DFT results

compound & space group & case & method & remark & result & experimental value \\
\hline
kesterite-type copper zinc tin selenide & - & Pd(Sn), substitution level 1/4 & HSE06 & - & theoretical widest gap near the Fermi level 0.254 eV; theoretical gap between filled and empty levels 0.000 eV & undoped Cu2ZnSnSe4 (tetragonal (kesterite or stannite), I-4): band gap = 0.93 eV (300 K, spectroscopic ellipsometry) \\
InAl3Sb4 & I-42m & As substituting for Sb, 25% As & r2SCAN+D3(BJ) & - & theoretical widest gap near the Fermi level 1.204 eV; theoretical gap between filled and empty levels 1.204 eV & - \\
Ca2ZrPbO6 & R3, no. 146 & Se(O) (site 1 of 2), substitution level 1/24 & HSE06 & - & theoretical widest gap near the Fermi level 2.732 eV; theoretical gap between filled and empty levels 2.732 eV & - \\
ordered AlP0.2Sb0.8 & Imm2, no. 44 & Sb(P)^{0}, simulation box of 70 atoms & HLE16 & - & theoretical widest gap near the Fermi level 1.424 eV; theoretical gap between filled and empty levels 1.424 eV & - \\
AgBSe2 & - & Ge(B) in a sheet, substitution level 1/8 & HISS & - & theoretical widest gap near the Fermi level 1.082 eV; theoretical gap between filled and empty levels 1.073 eV; net spin moment of the cell 1 μB; largest spin moment on one atom 0.156 μB & - \\
ScSbSe2Te & - & neutral Te vacancy (next to 3 Sb) in a sheet, 30-atom cell & MVS & - & theoretical widest gap near the Fermi level 0.477 eV; theoretical gap between filled and empty levels 0.477 eV & - \\
chalcopyrite zinc tin diphosphide & I-42d, no. 122 & Br(P), substitution level 1/16 & optB88-vdW & - & theoretical widest gap near the Fermi level 0.211 eV; theoretical gap between filled and empty levels 0.000 eV & undoped ZnSnP2 (I-42d): band gap = 1.69 eV (295 K, band-to-band photoluminescence) \\
CoB2SnO6 & R-3, no. 148 & N(O), substitution level 1/18 & GW (G0W0@r2SCAN) & doubtful & theoretical widest gap near the Fermi level 2.422 eV & - \\
Ca5P3H & P63/mcm, no. 193 & Ar(i)^{0}, simulation box of 36 atoms & r2SCAN+rVV10 & - & theoretical widest gap near the Fermi level 1.104 eV; theoretical gap between filled and empty levels 1.104 eV & - \\
AgZn2AlS4 & I-42m & Ga substituting for Al, 1 in 4 & HSE06 & - & theoretical widest gap near the Fermi level 3.000 eV; theoretical gap between filled and empty levels 3.000 eV & - \\
chalcopyrite cadmium silicon diarsenide & - & Be(Cd), substitution level 1/8 & HSE06 & - & theoretical widest gap near the Fermi level 1.634 eV; theoretical gap between filled and empty levels 1.634 eV & undoped CdSiAs2 (chalcopyrite, I-42d): band gap = 1.6 eV (298 K) \\
ZnAg11Nb4S16 & I-42m, no. 121 & - & HISS & - & theoretical widest gap near the Fermi level 1.420 eV; theoretical gap between filled and empty levels 0.746 eV; largest spin moment on one atom 0.331 μB & - \\